DFT results

Formula & Space group & System & Method & Remark & Result & observed \\
\hline
F4KLu(11-20) slab & R-3m & 7.7 Å thick film & optB88-vdW & doubtful: it includes the strain energy of another functional's geometry & γ_surf 0.52 J/m^2 & - \\
zinc-blende BiGa(110) slab & - & 13.4 Å thick film & PET-MAD-S 1.6 (machine-learned potential) & - & γ_surf 0.41 J/m^2 & - \\
ordered Na0.5Li0.5Cl & P4/mmm & - & r²SCAN & doubtful: the cell and its end members may not have kept one structure & E_mix (ref. NaCl and LiCl, both Fm-3m) 34.89 meV per atom & - \\
Ti4CN3 & R-3m & (11-20) surface, 4.5 Å film & r²SCAN & - & γ_surf 3.34 J/m^2 & - \\
InGaN2 & Pmc21 & - & GGA-PBE & - & theoretical smallest valence-to-conduction band gap at the same k-point 0.561 eV & In0.5Ga0.5N (alloy, wurtzite, P63mc): band gap = 1.75 eV (film, 295 K, optical absorption) \\
MoN2Ta(10-10) slab & P-3m1 & 5.0 Å thick film & GGA-PBE & - & mean nearest-neighbour (NN) spacing 2.123 angstrom; slab thickness between the outermost nuclei 3.778 angstrom; shortest nearest-neighbor distance 2.111 angstrom & - \\
AlN & - & (110) slab, slab thickness of about 11 Å & GGA-PBEsol & - & a-axis lattice constant 3.103 angstrom; b 4.388 angstrom; mean nearest-neighbour (NN) spacing 1.856 angstrom; thickness between the outermost atoms 9.254 angstrom & - \\
MoS4Se2W2 & Cm & free-standing 2D crystal, 1-layer & GGA-PBE & - & conduction band minimum below the vacuum level 3.78 eV & - \\